Comparing methods with experiment: band gap

hP12-WB2. Calculations give 0.00 eV with AM05, 0.00 eV with hybrid DFT (HSE06), 0.00 eV with r2SCAN+rVV10, 0.00 eV with DFT-PBEsol, 0.00 eV with DFT (LDA), 0.00 eV with DFT (r2SCAN), 0.00 eV with DFT-PBE and 0.00 eV with OFR2. In the lab it is 0 eV (metallic, no gap).

pyrochlore Gd2Ti2O7. Calculations give 3.18 eV with DFT (r2SCAN), 4.42 eV with hybrid DFT (HSE06) and 3.33 eV with r2SCAN+U. In the lab it is 3.5 eV (cubic pyrochlore).

antiperovskite La3InO. Calculations give 0.00 eV with DFT (LDA), 0.00 eV with r2SCAN+rVV10, 0.00 eV with DFT-PBEsol, 0.00 eV with mBEEF, 0.00 eV with DFT-PBE, 0.00 eV with hybrid DFT (HSE06), 0.00 eV with DFT (r2SCAN) and 0.00 eV with r2SCAN+D4. Measurements give 0 eV (perovskite, a metal, no gap).

X1-La2SiO5. Calculations give 5.10 eV with DFT (r2SCAN), 7.05 eV with an optimally tuned hybrid with spin-orbit coupling, 4.56 eV with DFT-PBEsol, 7.70 eV with DD-RSH-CAM with spin-orbit coupling, 8.09 eV with QSGW, 6.23 eV with hybrid DFT (HSE06), 6.95 eV with PBE0 and 5.08 eV with r2SCAN+rVV10. Experiment gives 4.94 eV (optical gap, undoped, indirect-allowed Tauc plot, diffuse reflectance).

NdMo6S8 (R-3). Calculations give 0.00 eV with DFT-PBEsol. Measurements give 0 eV (Chevrel phase, a metal, no gap).

chalcopyrite AgInTe2. Calculations give 0.54 eV with DFT (r2SCAN), 0.56 eV with r2SCAN+D4, 0.90 eV with GW (G0W0@r2SCAN), 0.05 eV with DFT-PBE, 0.93 eV with mBJ, 1.09 eV with GW (G0W0@HSE06), 0.98 eV with hybrid DFT (HSE06) and 0.07 eV with DFT-PBEsol. In the lab it is 0.96 eV and 0.95 eV (chalcopyrite).

UAs2 (P4/nmm). Calculations give 0.00 eV with DFT (r2SCAN), 0.00 eV with DFT-PBEsol, 0.00 eV with BEEF-vdW, 0.00 eV with DFT (LDA), 0.00 eV with hybrid DFT (HSE06), 0.00 eV with TASK, 0.00 eV with PBEsol+SOC and 0.00 eV with DFT-PBE. In the lab it is 0 eV (a metal, no gap).

Y2AlGe3 (Pnma). Calculations give 0.00 eV with DFT-PBEsol and 0.00 eV with DFT (r2SCAN). Experiment gives 0 eV (a metal, no gap).